| formula | symmetry | system | theory | theoretical energy band gap [eV] | experiment |
|---|---|---|---|---|---|
| AlMo(100) slab | P4/nmm, no. 129 | slab thickness = 8.0 Å | HSE06 | 0.00 | - |
| Ga4PdRh2Y | R-3m, no. 166 | - | HSE12s | 0.00 | - |
| NiCo2Rh | I4/mmm, no. 139 | - | vdW-DF2 | 0.00 | - |
| SnAg2CaS4(100) slab | I-42m, no. 121 | slab thickness = 12.2 Å | r²SCAN | 1.83 | - |
| WV | - | thin film exposing the (100) face, ~8 Å thick, outermost V replaced by Zr | PBEsol | 0.00 | - |
| Ga3InP2As2(010) slab | Cm, no. 8 | slab thickness = 8.0 Å | HSE06@PBE | 1.79 | - |
| Zn6AgCuMg | Cm, no. 8 | - | HSE06 | 0.00 | - |
| AuCa6Sb2(10-10) slab | P-62m, no. 189 | slab thickness = 21.3 Å | HISS | 0.00 | - |
| Sc2LaNO2(11-20) slab | P-3m1, no. 164 | slab thickness = 9.7 Å | HSE06 | 0.00 | - |
| AgP2BiSe6 | R-3 | - | HSE06@PBE | 2.02 | band gap = 1.6 eV (an indirect gap, at 20 K, by optical transmission, on a thin flake) |
| Al3Ga2Sb5 | I-4m2, no. 119 | - | HSE06 | 1.47 | - |
| Ga3YAs4 | Pmm2, no. 25 | - | HSE06 | 1.12 | - |
| Au3Ba4 | R-3m, no. 166 | - | HSE06 | 0.00 | - |
| AlAu2La2(100) slab | P4/mbm, no. 127 | slab thickness = 11.8 Å | vdW-DF3-opt1 | 0.00 | - |
| Ge4SeSTe2 | - | freestanding sheet | HSE06 | 0.96 | - |
| Ru2Cr(100) slab | C2/m, no. 12 | slab thickness = 4.6 Å | PBEsol | 0.00 | - |